Computed values

When BiGa₄Sb₃ (I4mm) is calculated with v2-sregTM, the density of states N(E) averaged over approximately EF ± 0.2 eV is 0.339 states/eV per atom. We ran r²SCAN on RbTaF6 (Fm-3m) (+1% uniaxial strain along [111]) and found that its low-frequency dielectric constant is 3.4. When rutile-type RuO₂ (+3% (110) biaxial strain) is calculated with HSE, the cell volume per atom is 10.7 Å^3/atom. In experiments on unstrained RuO2 (P42/mnm), the volume is 10.46 Å³/atom (diffraction). We ran PET-OMat-S (machine-learned potential) on Pd₂LaCaAs₂ (P3̄m1) (remark: without LO-TO splitting) and found that its highest optical phonon frequency at Γ is 209 cm-1. We ran SCAN+rVV10 on ZnAgY₄ (P4/mmm) and found that its formation energy is -0.26 eV atom⁻¹. When hexagonal GaInO₃ (P6₃/mmc) (uniaxial [112̄0] strain of -0.75%) is calculated with GGA-PBEsol, the cell volume per atom is 11.5 Å^3/atom. Measurements on unstrained GaInO3 (P63/mmc) find a volume of 11.42 Å³/atom (diffraction). When Al₂Pd (Fm3̄m) is calculated with r²SCAN, the density of states N(E) averaged over approximately EF ± 0.2 eV is 0.368 states/eV per atom, the Fermi-surface average of vF is 11.06 10⁵ m/s, the Voigt–Reuss–Hill shear modulus is 38.46 GPa, the VRH Young's modulus is 104.4 GPa, the single-crystal elastic constant C11 is 164.7 GPa and the single-crystal elastic constant C12 is 99.80 GPa. When SnPbSeS (Pmm2) is calculated with vdW-DF2, the calculated energy band gap is 0.24 eV. We ran r2SCAN+rVV10 on Co₅IrTi₂ (Amm2) and found that its formation energy is -0.18 eV atom⁻¹. When fcc Pd (-0.8% (110) biaxial strain) is calculated with GFN1-xTB (tight binding), the E(ε) − E(0) is 0.257 meV/atom and the average in-plane normal stress (+ tensile, − compressive) is -0.671 GPa. We ran DFT-LDA on GaYO₂S (P4mm) (cell parameters taken from YAlO₂S) and found that its calculated minimum direct band gap is 2.096 eV. When ZrHf₂Mg (P4mm) is calculated with WC, the cell volume per atom is 22.0 Å^3/atom. We ran HSE on ferroelectric NbLiO₃ (uniaxial [0001] strain of +2.4%) and found that its calculated minimum direct band gap is 5.093 eV. In experiments on unstrained NbLiO3 (R3c), the smallest direct gap is 3.9 eV (single crystal, 298 K, direct transition). We ran GGA-PBEsol on SrSn2As2 (R-3m) and found that its single-crystal elastic constant C44 is 43.59 GPa, its Hill-averaged Poisson ratio is 0.229, its longitudinal sound velocity vl (polycrystalline) is 3.924 km/s, its transverse elastic wave velocity in the polycrystal is 2.325 km/s and its ΘD (elastic) is 255.0 K. We ran GGA-PBEsol on KCd2BO3BrCl (R3) and found that its cell volume per atom is 24.9 Å^3/atom. We ran optB88-vdW on SnKFI₂ (P2₁/m) and found that its formation energy is -1.87 eV atom⁻¹.